When L12 Au3Cu (111) (11.5 Å thick layer) is calculated with EAM (force field), the surface formation energy is 1.3 J m⁻².
When neutral H in an interstitial position (H_i) in Ti5Ge3 (space group No. 193) (calculated in a cell of 32 atoms) is calculated with GGA-PBE, the density of states within about 0.4 eV of the Fermi energy is 0.766 states/eV per atom.
As measured, GaP (P63mc) has a band gap of 2.19 eV (nanostructure, film, 10 K, photoluminescence excitation). When the (10-10) surface of wurtzite GaP (space group P63mc) (13.3 Å film) is calculated with GLLB-SC, the calculated bandgap energy is 2.3 eV.
When KCO2 (010) (space group No. 55) (16.6 Å thick layer) is calculated with GGA-PBE, the average nearest-neighbor distance ⟨d_NN⟩ is 1.650 Å, the vertical distance between the film's topmost and bottommost nuclei is 15.08 Å and the separation of the closest pair of atoms is 1.231 Å.
We ran r²SCAN on a neutral Ca vacancy (V_Ca) (4-fold site) in Ca2AuN (space group No. 11) (relative to the pure elements, supercell of 32 atoms) (remark: doubtful: it includes the strain energy of another functional's geometry) and found that its defect formation enthalpy ΔH_f is 4.7 eV.
We ran LDA on a sheet of PTeAsSe2 (space group Cm) (2 layers) (remark: doubtful) and found that its valence band maximum below the vacuum level is 4.8 eV.
We ran GGA-PBE on ordered PbS0.5Te0.5 (11-20) (space group No. 156) (4.3 Å thick layer) and found that its E_vac − E_CBM is 3.6 eV.
We ran optB88-vdW on Li3Sb (110) (space group No. 225) (9.3 Å thick layer) (remark: doubtful: it includes the strain energy of another functional's geometry) and found that its surface formation energy is 0.6 J m⁻².
When YAuSn (space group No. 186) is calculated with r²SCAN, the density of states within about 0.2 eV of the Fermi energy is 0.116 states/eV per atom.
We ran GGA-PBEsol on neutral Li on the Na site (Li_Na) (site 2 of 2) in ordered Na0.8Li0.2F (space group No. 166) (calculated in a cell of 30 atoms) and found that its average outward displacement of the defect's nearest neighbors is -0.157 Å and its maximum atomic displacement in the host lattice is 0.206 Å.
We ran GGA-PBEsol on a neutral Ta vacancy (V_Ta) (site 1 of 2) in ordered Hf0.5Ti0.5TaSi4 (space group No. 6) (calculated in a cell of 24 atoms) and found that its density of states within about 0.4 eV of the Fermi energy is 0.260 states/eV per atom.
When Co2FeSi (110) (space group No. 225) (5.9 Å thick layer) is calculated with r²SCAN, the WF is 4.8 eV.
We ran GGA-PBE on AgInSTe (11-20) (space group No. 160) (5.9 Å thick layer) and found that its WF is 4.7 eV.
We ran r²SCAN on HfPtSe2Te2 (space group Pm) and found that its density of states within about 0.2 eV of the Fermi energy is 0.109 states/eV per atom.
We ran rev-vdW-DF2 on ordered HfSTe0.25Se0.75 (space group No. 8) (remark: doubtful: the gap is so narrow that the bands may be inverted) and found that its directionally averaged hole effective mass (harmonic mean) is 0.290 m_0.
We ran GGA-PBEsol on the (010) surface of orthorhombic MgSiN2 (space group Pna21) (12.9 Å film) and found that its valence band maximum below the vacuum level is 5.5 eV.
When CaZn2Sb2 (space group No. 164) is calculated with vdW-DF-cx, the density of states within about 0.4 eV of the Fermi energy is 0.039 states/eV per atom.
When KFeSe2 (001) (space group No. 15) (7.8 Å thick layer) is calculated with GGA-PBE (remark: not the ground state), the total magnetic moment per atom is 0.6 μB/atom.
We ran GGA-PBE on N substituting for C in Hf2CO (space group R-3m) (25% N) and found that its density of states within about 0.4 eV of the Fermi energy is 0.268 states/eV per atom.
We ran PBE+D3(BJ) on a neutral Al vacancy (V_Al) in ordered Mg0.5Zn0.5Al2O4 (space group No. 216) (calculated in a cell of 28 atoms) and found that its M_tot per cell is 3 μ_B and its maximum spin magnetic moment on a single atom is 0.443 μ_B.
When TiRuO4 (110) (space group No. 109) (4.6 Å thick layer) is calculated with PW91 (remark: doubtful: the gap is so narrow that the bands may be crossed or inverted), the calculated bandgap energy is 0.0 eV.
We ran GGA-PBE on TaVC2 (11-20) (space group No. 166) (7.7 Å thick layer) and found that its WF is 4.0 eV.
Experimentally, bulk MoNi4 (I4/m) has a band gap of 0 eV (metallic, no gap). We ran vdW-DF2 on the (110) surface of MoNi4 (space group I4/m) (12.2 Å film) and found that its calculated bandgap energy is 0.0 eV.
We ran GGA-PBEsol on rock-salt SnAs (space group Fm-3m) and found that its V/N is 23 Å3/atom.